| formula | space group | system | method | remark | result | lab value |
|---|---|---|---|---|---|---|
| tetragonal ClEuH | P4/nmm, tetragonal | +1% axial strain in the [110] direction | HSE | - | highest spin moment of any atom 6.817 μB | - |
| rhombohedral CaGe3Ni3O12Si | R-3, rhombohedral | - | HSE | - | highest spin moment of any atom 1.729 μB | - |
| orthorhombic O15SrV10 | Cmce, orthorhombic | +2% axial strain in the [010] direction | HSE | doubtful | highest spin moment of any atom 1.842 μB | - |
| TbHO2 | P21/m | - | TASK | - | highest spin moment of any atom 5.823 μB | ordered moment = 8.02 μB (for Tb, 4.2 K, neutron powder diffraction) |
| monoclinic C14H24N2NiO15P4 | C2/c, monoclinic | external pressure of 1 GPa | rVV10 | - | highest spin moment of any atom 1.589 μB | - |
| monoclinic BiMn2Na3O6 | C2/m, monoclinic | external pressure of 5 GPa | r²SCAN-L | - | highest spin moment of any atom 3.529 μB | - |
| monoclinic CrF2O | C2/c, monoclinic | - | AM05 | - | highest spin moment of any atom 1.959 μB | - |
| trigonal CsMoO6S | P312, trigonal | - | HSE | - | highest spin moment of any atom 0.827 μB | - |
| monoclinic Rb2S6Tb3Tl | C2/m, monoclinic | - | TASK | - | highest spin moment of any atom 5.813 μB | - |
| Rh2O3(II)-type Fe2O3 | - | -0.75% biaxial strain parallel to (100) | r²SCAN | - | highest spin moment of any atom 4.177 μB; energy relative to the unstrained structure 1.118 meV/atom; average in-plane normal stress (+ tensile, − compressive) -2.269 GPa | unstrained Fe2O3 (α, corundum, R-3c): ordered moment = 5 μB (for Fe) |
| tetragonal AmNTe | P4/nmm, tetragonal | - | HSEsol | - | highest spin moment of any atom 5.105 μB | - |
| HgMn6Te7 | I-4m2 | - | LAK | - | highest spin moment of any atom 4.487 μB | - |